Computed values

In experiments on unstrained GaAs (cubic, F-43m), the band gap is 1.35 eV. When zinc-blende gallium monoarsenide [F-43m, no. 216] (+1.5% uniaxial strain along [110]) is calculated with HSE06, the theoretical smallest direct gap is 0.909 eV.
Experimentally, MnNi (Pm-3m) has a volume of 13.23 Å³/atom (diffraction). We ran PBEsol on β-MnNi and found that its volume is 12 Å³/atom.